Simulation summary

crystal & space group & system & method & remark & computed direct band gap [eV] & lab value \\
\hline
CsCl₂ & I4/mmm, #139 & - & r2SCANh & - & 3.298 & - \\
CsK2Ag2H5 & C2/m & - & mTASK & - & 1.308 & - \\
Al5As4Sb & I-4 & +1.6% uniaxial strain along [001], other dimensions held & DD-RSH-CAM & - & 2.344 & - \\
Pb₂CaS₃ & P3̄m1, #164 & - & DFT-PBEsol & - & 0.970 & - \\
ordered MgSe₀.₅Te₀.₅ & R3̄m, #166 & biaxially strained by -2.4% in the (0001) plane, cell otherwise fixed & HSEsol & - & 2.085 & - \\
Sr₃NF₃ & Pm3̄m, #221 & - & r2SCAN+D3(BJ) & - & 1.508 & - \\
wurtzite magnesium telluride & - & -1.5% biaxial strain parallel to (0001) & DFT (LDA) & - & 2.498 & unstrained MgTe (β, wurtzite, P63mc): band gap = 3.49 eV (direct) \\
Ga₂B₂AsP₃ & Pm, #6 & at the lattice parameters of Al₂B₂AsP₃ & DFT (LDA) & doubtful: the gap is so narrow that the bands may be crossed or inverted & 0.477 & - \\
Mg₂Ga₂S₃Te₂ & P3̄m1, #164 & at the lattice parameters of Mg₂Al₂S₃Te₂ & HLE17 & - & 2.442 & - \\
LiAgZnSiSe₄ & I4̄, #82 & - & optB88-vdW & - & 1.225 & - \\
copper(III) fluoride (CuF₃) & P6₃22, #182 & -3% biaxial strain parallel to (101̄0) & sX-LDA & - & 0.463 & - \\
boron nitride (BN) & F4̄3m, #216 & uniaxial strain ∥ [001]: +1.2% & TM & - & 9.010 & BN (hexagonal (h-BN), P63/mmc): smallest direct gap = 6.45 eV (film, doped, 300 K, photocurrent excitation spectroscopy) \\
W3MoS3Se5 & P3m1 & at 4.5 GPa & GFN1-xTB (tight binding) & - & 1.259 & - \\
Be₂HgZnTe₄ & P3m1, #156 & - & PBEsol+U & - & 0.659 & - \\
Cd3STe2 & Imm2 & - & hybrid DFT (HSE06) & - & 1.382 & - \\
YLuO3 & Pnma & +4.5% biaxial strain in the (001) plane & HISS & - & 6.547 & - \\